Calculated properties

Compound	Symmetry	Case	experiment	Method	Remark	Result
MnBiO4	I41/amd	spins parallel	-	TASK	-	largest spin moment on one atom 2.115 μB
Cs₂SiAsP	#46	-	-	HSE06	-	volume 35.1 Å³ per atom
SrMg₂Cu₂	#139	-	-	HSE06	-	lowest optical phonon at the zone centre (negative if imaginary) 100.1 cm⁻¹
CoGe (cobalt monogermanide)	#194	started as P63/mmc	-	PBEsol	-	bulk modulus 176 GPa
Ta₂NbRe₄	#12	-	-	PBEsol+DMFT	-	largest lasting moment of a d shell in the paramagnet 0.000 μB; largest instantaneous moment of a d shell 1.691 μB; mass enhancement of the quasiparticles 1.010
Pt3Ga2	P-3m1	-	-	r2SCAN	-	volume 16.8 Å³ per atom
InScAl₂N₄	#119	-	-	PBEsol	doubtful	hole mass (harmonic mean over directions) 0.575 m_e
monoclinic KO₃Cl	-	-	band gap 8.0 eV (reflection and photoemission yield spectra)	HSE06	-	calculated band gap 7.13 eV
CaMgSn2O6	Pmn21	on the lattice of CaMgTi2O6	-	HSE06	-	calculated band gap 4.94 eV
SnPtTe₄	#12	-	-	SCAN+rVV10	-	formation energy -0.30 eV per atom
TiCo₄Cu₃	#139	at 9 GPa	-	PBEsol	-	volume 10.8 Å³ per atom
CrPt₄PdP	#123	-	-	PET-OMat-S (machine-learned potential)	-	formation energy -0.32 eV per atom
Au₂CdSiS₂Se₂	#5	-	-	HSE06	-	transverse speed of sound in a polycrystal 1.270 km/s; elastic Debye temperature 147.6 K
VRh₈	#139	at 9 GPa	-	r2SCAN+SOC	-	density of states within about 0.2 eV of the Fermi level 0.980 states/eV per atom
Ta₂TiSi₃C₆	#156	+3% biaxial strain in the (11-20) plane	-	PBEsol	-	energy relative to the unstrained cell 26.98 meV/atom; mean in-plane stress, positive in tension 11.86 GPa
Ru₄RhNi	#156	-	-	PET-OMat-S (machine-learned potential)	-	shear modulus (Hill average) 135.2 GPa; Young's modulus (Hill average) 347.2 GPa; elastic constant C11 469.6 GPa; elastic constant C12 171.4 GPa; elastic constant C13 159.5 GPa; elastic constant C33 492.6 GPa
W₃MoO₁₂	#107	+2% biaxial strain in the (110) plane	-	r2SCAN	-	energy relative to the unstrained cell 7.002 meV/atom; mean in-plane stress, positive in tension 4.150 GPa
CuBiO2	P21/m	-	-	MACE-MPA-0+D3(BJ) (machine-learned potential)	-	formation energy -1.04 eV per atom
SrB2MnO6	R-3	spins parallel	-	PBEsol	-	largest spin moment on one atom 2.738 μB
Al5PAs3Sb	Imm2	on the lattice of Ga5PAs3Sb	-	HSE12s+SOC	doubtful	electron effective mass 0.35 electron masses
Co₅PdNi₂	#160	-	-	r2SCAN	-	volume 11.4 Å³ per atom
YGe₃	#63	+2% biaxial strain in the (100) plane, other dimensions held	-	HSE12s	-	calculated band gap 0.00 eV
Mg₆Rh₂Pt	#164	+2% biaxial strain in the (0001) plane	-	HSE06	-	density of states within about 0.2 eV of the Fermi level 0.190 states/eV per atom
Rh₃Pd₂	#166	-	Pd0.4Rh0.6 (alloy, Fm-3m): Debye temperature 397.5 K (calorimetric, Heat capacity at 1.4-4.2 K)	SevenNet-l3i5 (machine-learned potential)	-	elastic constant C44 57.95 GPa; Poisson's ratio (Hill average) 0.343; longitudinal speed of sound in a polycrystal 5.063 km/s; transverse speed of sound in a polycrystal 2.473 km/s; elastic Debye temperature 337.1 K